Formula & Symmetry & Case & Functional & Remark & Result & measured \\
\hline
Sn3Ge3Si6N16 & P1 & - & r²SCAN & - & computed smallest direct gap 3.172 eV & - \\
WC-type niobium nitride & P-6m2 & - & PBE & - & electronic density of states near the Fermi level (within about 0.2 eV) 0.114 states/eV per atom; G_Hill 214.0 GPa; VRH Young's modulus 523.3 GPa; c11 567.8 GPa; c12 204.7 GPa; c13 132.4 GPa & NbN (hexagonal epsilon, P63/mmc): shear modulus 201 GPa (ceramic, 300 K, ultrasonic measurements); NbN (ε, hexagonal, P63/mmc): Young's modulus 480 GPa \\
CdZn5S4Se2 & P3m1 & - & HSE06@PBE & - & computed E_g 2.27 eV & - \\
TaWCo intermetallic & P3m1 & - & EAM (force field) & - & c11 229.1 GPa; c12 113.2 GPa; c13 80.07 GPa; c33 270.6 GPa; c44 16.24 GPa & - \\
PdPtNi2 intermetallic & P2/m & - & PBEsol & - & volume per atom 12.8 Å3/atom & - \\
ScLuO3 & P3m1 & +0.8% biaxial strain in the (0001) plane & PBE & - & volume per atom 12.3 Å3/atom & - \\
K4PbTe3 (potassium lead telluride) & I4/mcm & - & PET-OMAD-S (machine-learned potential) & - & c44 5.72 GPa; polycrystalline Poisson's ratio ν (Hill average) 0.316; aggregate compressional wave velocity V_P 2.560 km s⁻¹; polycrystalline transverse sound velocity 1.327 km s⁻¹; Debye characteristic temperature from elastic data 134.7 K & - \\
TiTaNb2N4 (titanium tantalum niobium nitride) & P3m1 & (0001)-plane biaxial strain: -1.5% & r²SCAN & - & electronic density of states near the Fermi level (within about 0.2 eV) 0.241 states/eV per atom; E(ε) − E(0) 11.14 meV atom⁻¹; average of the two in-plane principal stresses (tension taken as positive) -11.94 GPa & - \\
Y2Al5GaN8 (yttrium aluminum gallium nitride) & P4/mmm & - & PBEsol & - & minimum optical phonon frequency ω_min at the Γ point (imaginary modes negative) -225.0 cm^-1 & - \\
HfPtSe4 (hafnium platinum selenide) & - & nanosheet & r²SCAN & - & ionization potential 5.33 eV & - \\
Ga2NAs & R3m & - & PBE & - & volume per atom 17.8 Å3/atom & - \\
NaHSeO4 (sodium hydrogen selenate) & P21/c & - & LDA & - & computed smallest direct gap 3.554 eV & - \\
BeSiCSe & - & nanosheet & r²SCAN & doubtful & CBM depth below vacuum 4.09 eV & - \\
Ti2MoPt intermetallic & Fm-3m & - & r²SCAN & - & volume per atom 15.3 Å3/atom & - \\
Al6P2As3Sb & Cm & - & PET-OMAD-S (machine-learned potential) & - & minimum optical phonon frequency ω_min at the Γ point (imaginary modes negative) 57.53 cm^-1 & - \\
Y6ScAlN8 & P2/m & +1.5% uniaxial strain along [100] & PBEsol & doubtful: the gap is so narrow that the bands may be crossed or inverted & computed smallest direct gap 0.121 eV & - \\